ordered Cd<sub>0.5</sub>Hg<sub>0.5</sub>S in R3m, +1% uniaxial strain along [11-20] by PET-MAD-S 1.6 (machine-learned potential) -> volume 25.8 Å³/atom
ZrNb<sub>2</sub>MoN<sub>4</sub> in P2/m, on the lattice of TiNb2MoN4 by WC -> density of states within about 0.2 eV of the Fermi level 0.273 states/eV per atom
MoReS4, sheet by PW91 -> density of states within about 0.2 eV of the Fermi level 0.551 states/eV per atom
TlAgSe in P4/mmm, at 15 GPa by LDA (VWN) -> density of states within about 0.2 eV of the Fermi level 0.398 states/eV per atom
rock-salt BaO in Fm-3m by revTPSS (remark: without LO-TO splitting) -> highest zone-center phonon frequency 108 cm-1; vs experimental value: highest zone-centre phonon = 146 cm⁻¹ (infrared TO mode)
HfSiC<sub>2</sub> in R3m, +2.25% biaxial strain in the (0001) plane by DFT-PBE (remark: without LO-TO splitting) -> highest zone-center phonon frequency 752 cm-1
TlGaSTe in Fmmm, at 1 GPa by DFT-r2SCAN -> density of states within about 0.2 eV of the Fermi level 0.223 states/eV per atom
ZrHfSiGe in Pmm2 by PET-OMat-S (machine-learned potential) -> lowest optical phonon at the zone centre (negative if imaginary) -61.97 cm⁻¹
Ru<sub>4</sub>Co in R-3m, +1.2% biaxial strain in the (0001) plane by DFT-PBE -> strain normal to the (0001) plane -0.571 %
MnRu<sub>2</sub>CoGe<sub>2</sub> in P3m1, on the lattice of MnFe2CoGe2 by DFT (LDA) -> density of states within about 0.2 eV of the Fermi level 0.493 states/eV per atom, spin polarisation near the Fermi level 53.26 %, largest spin moment on one atom 2.795 μB
CaSn2Pb in P4/mmm by DFT-PBE -> theoretical band gap 0.00 eV
MgHg<sub>5</sub>S<sub>3</sub>Se<sub>3</sub> in P3m1 by SevenNet-0 (machine-learned potential) (remark: without LO-TO splitting) -> highest zone-center phonon frequency 303 cm-1
Lu<sub>2</sub>YSc<sub>3</sub>O<sub>9</sub> in P3m1, +1.5% biaxial strain in the (0001) plane by DFT-r2SCAN -> strain normal to the (0001) plane -1.722 %
ordered Sn<sub>0.5</sub>Ge<sub>0.25</sub>Si<sub>0.25</sub> in Pmm2, -1% biaxial strain in the (001) plane by DFT-PBE -> volume 28.8 Å³/atom
ordered Ge<sub>0.5</sub>Si<sub>0.5</sub>O<sub>2</sub> in C2/m, on the lattice of HfSiO4 by HSE06@PBE -> theoretical band gap 1.75 eV
VSn<sub>2</sub>S<sub>6</sub> in P-3m1 by PBE+D3(BJ) -> formation energy -0.62 eV/atom
Nb<sub>2</sub>CN in Cmmm, Cmmm order by DFT-PBEsol -> volume 10.8 Å³/atom
ordered Ga<sub>0.5</sub>Al<sub>1.5</sub>O<sub>3</sub> in Cm, +2% biaxial strain in the (100) plane, other dimensions held by DFT-PBE -> theoretical band gap 3.31 eV; vs experimental value: Ga0.5Al1.5O3 (alloy, R-3c): band gap = 7.88 eV (film, XPS energy-loss onset)
cubic strontium tin oxide in Pm-3m by DFT-PBEsol -> volume 13.3 Å³/atom; vs experimental value: SrSnO3 (Pnma): volume = 13.07 Å³/atom (diffraction)
Ti<sub>3</sub>SiSe<sub>8</sub> in C2/m, -1.6% biaxial strain in the (100) plane by GFN1-xTB (tight binding) -> volume 18.6 Å³/atom
ordered Mg<sub>0.75</sub>Zn<sub>0.25</sub>O in P2<sub>1</sub>/m by HSE06@PBE -> theoretical smallest direct gap 5.009 eV
ordered In<sub>0.75</sub>Ga<sub>0.25</sub>Te, sheet, +4.5% biaxial strain in its plane by HSE06@PBE (remark: doubtful) -> electron affinity 4.45 eV
SnPtS4 in P-3m1 by rVV10 -> mean electron effective mass 0.41 m_e
La3FeAl2O9 in P4/mmm by DFT-PBEsol -> volume 10.8 Å³/atom
B1 lanthanum mononitride by PET-MAD-S 1.6 (machine-learned potential) -> volume 17.9 Å³/atom; vs experimental value: volume = 18.30 Å³/atom (diffraction)
IrCo<sub>3</sub>Si<sub>4</sub> in R3 by DFT-PBE -> formation energy -0.59 eV/atom
Sb<sub>2</sub>SeTe<sub>2</sub>, sheet by HSEsol -> ionization energy 5.20 eV
WSO6 in P4/mmm by MACE-MPA-0 (machine-learned potential) -> shear modulus (Hill average) 138.4 GPa, Young's modulus (Hill average) 341.7 GPa, elastic constant C11 410.6 GPa, elastic constant C12 188.4 GPa, elastic constant C13 35.64 GPa, elastic constant C33 585.6 GPa
SnGeSi2O8 in Pm, -2.25% biaxial strain in the (100) plane, other dimensions held by DFT-PBEsol -> energy relative to the unstrained cell 19.66 meV/atom, mean in-plane stress, positive in tension -15.19 GPa
rock-salt TiN in Fm-3m, +1.5% biaxial strain in the (110) plane, other dimensions held by DFT-PBE -> density of states within about 0.2 eV of the Fermi level 0.446 states/eV per atom, mean Fermi velocity 6.731 10⁵ m/s, energy relative to the unstrained cell 8.533 meV/atom, mean in-plane stress, positive in tension 9.370 GPa
Cu<sub>3</sub>AsSe<sub>4</sub> in I-42m, +2% biaxial strain in the (001) plane by DFT (LDA) -> volume 20.7 Å³/atom
cubic perovskite caesium calcium fluoride in Pm-3m by GW (G0W0 from PBE) -> theoretical smallest direct gap 10.52 eV